PBEsol predicts that Mn2Pt2SnSb (No. 160) has a volume of 19 A^3/atom.
PBEsol predicts that TiMoS3 (P21/m) (-2.25% biaxial strain in the (001) plane) has a volume of 16 A^3/atom.
PBE gives PbSi3C2Ge2 (No. 35) a volume of 17 A^3/atom.
MACE-MPA-0 (machine-learned potential) gives Sn2Ge3Si3 (No. 156) a volume of 25 A^3/atom.
r2SCAN+SOC predicts that CdBe4SSe4 (No. 44) has a volume of 19 A^3/atom.
MACE-MPA-0 (machine-learned potential) gives zinc-blende BeS (F-43m) (+1.5% uniaxial strain along [001]) a volume of 14 A^3/atom.
MEAM (force field) gives PtCu4 (No. 166) a volume of 13 A^3/atom.
r2SCAN gives Li2ZrTeO6 (No. 146) a volume of 11 A^3/atom. As measured, Li2ZrTeO6 (R3) has a volume of 10.69 Å³/atom (diffraction).
r2SCAN predicts that Ti3Hf (No. 194) has a volume of 19 A^3/atom.
LAK gives Si3Ge5 (No. 8) a volume of 23 A^3/atom.
PBE+D3(BJ) gives BiSbSTe2 (No. 160) (biaxial ε∥ = +2.4%, (0001) plane) a volume of 30 A^3/atom.
PET-OMAD-S (machine-learned potential) gives SnPbSeTe (No. 11) (biaxial ε∥ = -1.2%, (100) plane) a volume of 29 A^3/atom.
PET-MAD-S 1.6 (machine-learned potential) predicts that PbGe2C (No. 160) has a volume of 21 A^3/atom.
PBEsol predicts that TiTa (No. 156) (under 3 GPa pressure) has a volume of 17 A^3/atom.
PBEsol gives orthorhombic perovskite caesium calcium iodide a volume of 42 A^3/atom.
rev-vdW-DF2 gives MoZn3 (No. 221) a volume of 14 A^3/atom.
SevenNet-0 (machine-learned potential) gives Hf3Al3C5 (No. 194) (under 2 GPa pressure) a volume of 12 A^3/atom.
PET-MAD-S 1.6 (machine-learned potential) predicts that Pb2SiN4 (No. 122) has a volume of 14 A^3/atom.
PBE gives NaYOS (No. 25) a volume of 23 A^3/atom.
PBE gives In5P2As3 (No. 44) (biaxial ε∥ = +2%, (010) plane) a volume of 29 A^3/atom.
SevenNet-0 (machine-learned potential) gives Li8VO6 (R-3) (+1% biaxial strain in the (0001) plane) a volume of 9 A^3/atom.
MACE-MPA-0 (machine-learned potential) gives Ba2RuNbO6 (No. 123) a volume of 14 A^3/atom.
PBEsol predicts that FeCo2 (No. 187) (under 8 GPa pressure) (remark: doubtful) has a volume of 10 A^3/atom.
PBEsol gives Cu3Au-type HfRh3 a volume of 15 A^3/atom. When it is measured, the volume is 14.96 Å³/atom (diffraction).